ZnSe in P42/mnm, selenium-site antimony, substituted fraction x = 1/16 by PET-OMAD-S (machine-learned potential) → substitution energy E_sub 2.26 eV
Sc5ZrRu6 in C2/m by DFT-PBEsol → near-Fermi-level density of states (DOS, window half-width ≈ 0.4 eV) 0.810 states/eV per atom
CuNiYLa in Amm2, neutral nickel antisite on the copper site, pure-element reservoirs, 24-atom supercell by r2SCAN+rVV10 → defect formation enthalpy ΔHf -0.25 eV
Cu3BeS4 in P-43m by DFT-r2SCAN → formation energy -0.50 eV per atom
(11-20) Cu2MgBa surface in R-3m, film thickness 4.5 Å by HSE12s → computed Eg 0.00 eV
Eu2SO6 in C2/c, neutral oxygen vacancy (site 3 of 3), pure-element reservoirs, 36-atom supercell by MACE-MPA-0 (machine-learned potential) → defect formation enthalpy ΔHf 1.33 eV
(010) CdCu2GeS3Se surface in Cm, film thickness 11.7 Å by DFT-HSE06 → mean NN distance 2.279 Å, film thickness measured between the outermost atomic centers 11.84 Å, shortest interatomic contact 2.134 Å
(001) Ni2CoSe4 surface in C2/m, film thickness 15.9 Å by HSEsol → near-Fermi-level density of states (DOS, window half-width ≈ 0.2 eV) 0.484 states/eV per atom
Zn4BeTe5 in I-4 by OFR2 (remark: doubtful: it includes the strain energy of another functional's geometry) → formation energy -0.47 eV per atom
cubic perovskite SrSiO3, silicon-site manganese, substituted fraction x = 1/8 by DFT-HSE06 → computed max. energy gap near EF 2.710 eV, computed gap between the highest occupied and lowest unoccupied levels 2.710 eV, net spin magnetization integrated over the cell 3 μ_B, maximum atom-resolved spin moment 2.624 μ_B
SnTe5 in P2/m by optB86b-vdW → near-Fermi-level density of states (DOS, window half-width ≈ 0.2 eV) 0.454 states/eV per atom
Zr2Se in P63/mmc by PET-MAD-S 1.6 (machine-learned potential) → V/N 22.1 Å^3/atom [measured: Zr2Se (Pnnm): volume = 19.98 Å³/atom (diffraction)]